{"formula": "monoclinic C3TiV2", "sg": "C2/m, No. 12", "xc": "r2SCAN meta-GGA", "average volume per atom [Å³/atom]": 9.3}
{"formula": "rhombohedral BiPSn13Te13", "sg": "R3, No. 146", "xc": "HSEsol", "average volume per atom [Å³/atom]": 30.7}
{"formula": "monoclinic HfO3Tl2", "sg": "P2_1/m, No. 11", "xc": "r2SCAN meta-GGA", "average volume per atom [Å³/atom]": 22.4}
{"formula": "Ti4Si2N3", "sg": "P63/mmc", "xc": "r2SCAN meta-GGA", "average volume per atom [Å³/atom]": 11.5}
{"formula": "tetragonal Na2Si5Zn", "sg": "I-42d, No. 122", "xc": "r2SCAN+rVV10", "average volume per atom [Å³/atom]": 18.8}
{"formula": "tetragonal Ge2NdRu2", "sg": "I4/mmm, No. 139", "xc": "r2SCAN meta-GGA", "average volume per atom [Å³/atom]": 18.3}
{"formula": "LaCu3O4", "sg": "Pm-3n", "xc": "DFT (PBEsol)", "average volume per atom [Å³/atom]": 11.6}
{"formula": "cubic perovskite AgF3Mg", "sg": "Pm-3m, No. 221", "xc": "r2SCAN+rVV10", "average volume per atom [Å³/atom]": 11.7}
{"formula": "orthorhombic AlGa3O6", "sg": "Pna2_1, No. 33", "xc": "r2SCAN+rVV10", "average volume per atom [Å³/atom]": 9.8}
{"formula": "Ba4La3H17", "sg": "R-3", "xc": "r2SCAN+rVV10", "average volume per atom [Å³/atom]": 15.5}
{"formula": "CrB-type PtZr", "xc": "r2SCAN meta-GGA", "average volume per atom [Å³/atom]": 19.1, "lab value": "PtZr (Pm-3m): volume 18.13 Å³/atom (diffraction)"}
{"formula": "monoclinic C3Se6Zr7", "sg": "C2/m, No. 12", "xc": "r2SCAN meta-GGA", "average volume per atom [Å³/atom]": 19.1}
{"formula": "cubic InRu2Ta", "sg": "Fm-3m, No. 225", "xc": "r2SCAN+rVV10", "average volume per atom [Å³/atom]": 15.7}
{"formula": "rhombohedral FeO6Sr2Ti", "sg": "R-3m, No. 166", "xc": "r2SCAN+U", "average volume per atom [Å³/atom]": 11.7}
{"formula": "triclinic Ca8CsGa9O42Si6Ta2Te", "sg": "P1, No. 1", "xc": "r2SCANh", "average volume per atom [Å³/atom]": 12.6}
{"formula": "hexagonal N3Sc2Ti3", "sg": "P6_3/mmc, No. 194", "xc": "r2SCAN meta-GGA", "average volume per atom [Å³/atom]": 12.6}
{"formula": "Li2Ca6Mg3ZrS12", "sg": "C2/m", "xc": "r2SCAN meta-GGA", "average volume per atom [Å³/atom]": 20.4}
{"formula": "orthorhombic Cr2MnO5", "sg": "Cmcm, No. 63", "xc": "r2SCAN+rVV10", "average volume per atom [Å³/atom]": 10.4}
{"formula": "double perovskite MgMoO6Sr2", "sg": "I4/m, No. 87", "xc": "r2SCAN meta-GGA", "average volume per atom [Å³/atom]": 12.3, "lab value": "MgMoO6Sr2 (P-1): volume 12.29 Å³/atom (diffraction)"}
{"formula": "hexagonal Nd3Pt3Y4", "sg": "P6_3mc, No. 186", "xc": "r2SCAN meta-GGA", "average volume per atom [Å³/atom]": 28.1}
{"formula": "trigonal N2TaZn", "sg": "P3m1, No. 156", "xc": "r2SCAN meta-GGA", "average volume per atom [Å³/atom]": 11.3}
{"formula": "orthorhombic Au3IrZr2", "sg": "Amm2, No. 38", "xc": "r2SCAN meta-GGA", "average volume per atom [Å³/atom]": 18.2}
{"formula": "cubic AsAuBa2", "sg": "Fm-3m, No. 225", "xc": "r2SCAN meta-GGA", "average volume per atom [Å³/atom]": 31.8}
{"formula": "rhombohedral Ca3LiMg3S7SeY", "sg": "R3m, No. 160", "xc": "r2SCAN meta-GGA", "average volume per atom [Å³/atom]": 20.6}